First-principles data

We ran SCAN on C14 Laves phase Cr2Ti and found that its unit cell dimension a is 4.840 Å and its unit-cell edge length c is 7.766 Å. Measurements on it find a = 4.932, c = 7.961 Å (MgZn2 type (C14), high-temperature form).

We ran AM05 on F2S3SnSr2 in Pnma and found that its theoretical VBM–CBM gap is 2.11 eV. In the lab, F2S3SnSr2 (orthorhombic) shows a band gap of 3.06 eV.

When antifluorite disodium selenide in Fm-3m (lattice parameters and atomic positions from r2SCAN+rVV10) is calculated with B3LYP, the theoretical VBM–CBM gap is 3.46 eV.

When LuFe2O4 (lutetium iron oxide) in R-3m is calculated with revPBE+D3 (remark: D3 may have made this false), the volume is 12.2 A^3/atom. Measurements on LuFe2O4 (R-3m) find a volume of 12.34 Å³/atom (diffraction).

When orpiment (diarsenic trisulfide) is calculated with optB86b-vdW, the longitudinal velocity of sound is 3.37 km/s, the transverse speed of sound is 2.04 km/s and the T_D is 219 K. Experimentally, As2S3 (amorphous) has a longitudinal speed of sound of 2.6 km/s (298 K), a transverse speed of sound of 1.49 km/s (290 K) and a Debye temperature of 165 K (low-temperature limit).

When hexagonal GePd2 in P-62m is calculated with optB86b-vdW, the volume is 15.0 A^3/atom.

We ran HSE06+D3 on Sc5Ga3 intermetallic in P6_3/mcm and found that its magnetic moment is 0.00 Bohr magnetons per atom.

When SmScO3 in Pnma is calculated with vdW-DF-cx (remark: 4f levels left out), the theoretical VBM–CBM gap is 4.44 eV. Experimentally, SmScO3 (Pnma) has a band gap of 5.55 eV (film, ellipsometry).